Calculated properties

When trigonal YAlO3 [P3m1, No. 156] is calculated with r2SCAN, the lattice constant a is 3.306 Å, the lattice constant c is 6.444 Å, the density is 4.463 g/cm³, the mean distance to the nearest neighbour is 1.952 Å and the mean distance from Al to its 4 nearest neighbours is 1.883 Å. Experimentally, YAlO3 (orthorhombic perovskite, Pnma) has a density of 5.35 g/cm³.
We ran r2SCAN on the (010) surface of orthorhombic HfSn3O8 [Cmmm, No. 65] (10.3 Å film) and found that its electron affinity is 5.91 eV.
When the (11-20) surface of w-BN [P63mc, No. 186] (3.8 Å film) is calculated with PBEsol, the surface energy is 2.85 J/m2.
When a 2D slab of hexagonal MoSeTe [P63mc, No. 186] (3 layers) is calculated with HSE06@PBE (remark: doubtful: the step to a band edge, which was taken from another method's bands, may not hold here), the ionization energy is 5.63 eV.
When monoclinic ZnCd2Te3 [Cm, No. 8] is calculated with PBEsol, the theoretical band gap is 0.76 eV.
We ran r2SCAN on the (001) surface of FeSi-type PtAl (4.9 Å film) and found that its work function is 4.78 eV.
When monoclinic ordered Hf1.5Zr0.5CSi [Pm, No. 6] is calculated with MACE-MPA-0 (machine-learned potential), the bulk modulus is 157 GPa.
We ran PET-OMat-S (machine-learned potential) on In substituting for Sn in Fe3Sn [Fm-3m] (1 in 8) and found that its substitution energy is 0.53 eV.
We ran PBE on the (100) surface of orthorhombic TiMo [Cmmm, No. 65] (9.5 Å film) and found that its work function is 3.69 eV.
We ran PBEsol on Ta2Ga3 [P4/m] and found that its volume is 15.9 Å³/atom.
When monoclinic HfWO4 [P21, No. 4] is calculated with PBE, the formation energy is -2.52 eV/atom.
When a 2D slab of ordered Ta0.75Nb0.25S2 is calculated with PBE (remark: doubtful), the density of states within about 0.4 eV of the Fermi level is 0.598 states/eV per atom.
When monoclinic TiVSi4 [P2/c, No. 13] is calculated with PET-OMat-S (machine-learned potential), the lowest optical phonon at the zone centre (negative if imaginary) is 132.5 cm⁻¹.
When the (100) surface of monoclinic VMnSi4 [C2/m, No. 12] (7.5 Å film) is calculated with PBEsol (remark: doubtful), the mean distance to the nearest neighbour is 2.431 Å, the distance between the film's outermost nuclei is 6.295 Å and the shortest distance between two atoms is 2.349 Å.
When the (11-20) surface of rhombohedral ordered Cd0.2Zn0.8S [R3m, No. 160] (7.7 Å film) is calculated with PBE (remark: doubtful: it includes the strain energy of another functional's geometry), the surface energy is 0.43 J/m2.
We ran PBE on a Ca substitutional on Cs (Ca_Cs) in rhombohedral CsCdF3 [R-3m, No. 166] (under +3% of biaxial strain in the (111) plane (on the ordered crystal's own axes), 1 in 8) (remark: doubtful) and found that its substitution energy is -0.30 eV.
We ran LDA on the (010) surface of orthorhombic CeRhAs [Pnma, No. 62] (8.6 Å film) and found that its electron affinity is 3.91 eV.
When a neutral Al vacancy (V_Al) (site 1 of 2) in defect chalcopyrite ZnAl2Se4 (35-atom cell) is calculated with PBE, the theoretical widest gap near the Fermi level is 0.473 eV and the theoretical gap between filled and empty levels is 0.414 eV. Experiment gives undoped ZnAl2Se4 (I-4) a band gap of 3.52 eV (13 K, optical energy gap).
We ran PBEsol on trigonal Pb6S5Se [P-3m1, No. 164] and found that its elastic constant C44 is 50.62 GPa, its Poisson's ratio (Hill average) is 0.266, its longitudinal speed of sound in a polycrystal is 3.601 km/s, its transverse speed of sound in a polycrystal is 2.032 km/s and its elastic Debye temperature is 227.1 K.
When a C substitutional on N (C_N) in anti-ReO3 Cu3N (1 in 8) is calculated with PBEsol (remark: doubtful), the substitution energy is 1.25 eV.
We ran PBEsol on a neutral O interstitial in BaSr2Ti3O9 [P4/mmm] (30-atom cell, from the pure elements) (remark: doubtful) and found that its formation energy is 4.37 eV.
When tetragonal Sr2GaTaO6 [I4/m, No. 87] is calculated with PBEsol, the theoretical band gap is 4.15 eV.
When the (11-20) surface of trigonal TaVC [P3m1, No. 156] (4.5 Å film) is calculated with WC (remark: doubtful: it includes the strain energy of another functional's geometry), the surface energy is 3.72 J/m2.
We ran PBE on a neutral Sb vacancy (V_Sb) (site 1 of 2) in tetragonal ordered InAs0.25Sb0.75 [P-4m2, No. 115] (32-atom cell) and found that its mean outward shift of the defect site's first shell of neighbours is -0.052 Å and its largest shift of a host atom is 0.720 Å.
We ran PBE+D3(BJ) on neutral Si on the Ge site (Si_Ge) in monoclinic ordered Ge0.5Si0.5O2 [P21/c, No. 14] (36-atom cell, from the pure elements) (remark: doubtful: it includes the strain energy of another functional's geometry) and found that its formation energy is -3.11 eV.
When the (001) surface of TiCr2Si6 [C222] (12.7 Å film) is calculated with PBE (remark: doubtful), the surface energy is 1.92 J/m2.
When HCaOCl [P63mc] is calculated with PBE, the theoretical widest gap near the Fermi level is 5.277 eV and the theoretical gap between filled and empty levels is 5.277 eV.
When the (110) surface of InSb (9.2 Å film) is calculated with r2SCAN, the mean distance to the nearest neighbour is 2.826 Å, the distance between the film's outermost nuclei is 7.580 Å and the shortest distance between two atoms is 2.814 Å.
When a neutral K vacancy in KYOS [Pmm2] (32-atom cell) is calculated with PBEsol, the net spin moment of the cell is 0.999 μB and the largest spin moment on one atom is 0.255 μB.
When Ta6AlSiC4 [P-6m2] is calculated with PBE, the lattice constant a is 3.122 Å and the lattice constant c is 18.73 Å.
When an Al substitutional on Ni (Al_Ni) in rhombohedral NiO [R-3m, No. 166] (1 in 14) is calculated with PBEsol, the lattice constant a is 2.922 Å, the lattice constant c is 7.112 Å, the mean distance from the doped site to its 6 nearest neighbours is 1.931 Å and the change in volume per atom is 0.268 %.
We ran PBE on Mg8As4Br3Cl [R-3m] and found that its mean electron effective mass is 0.28 m_e.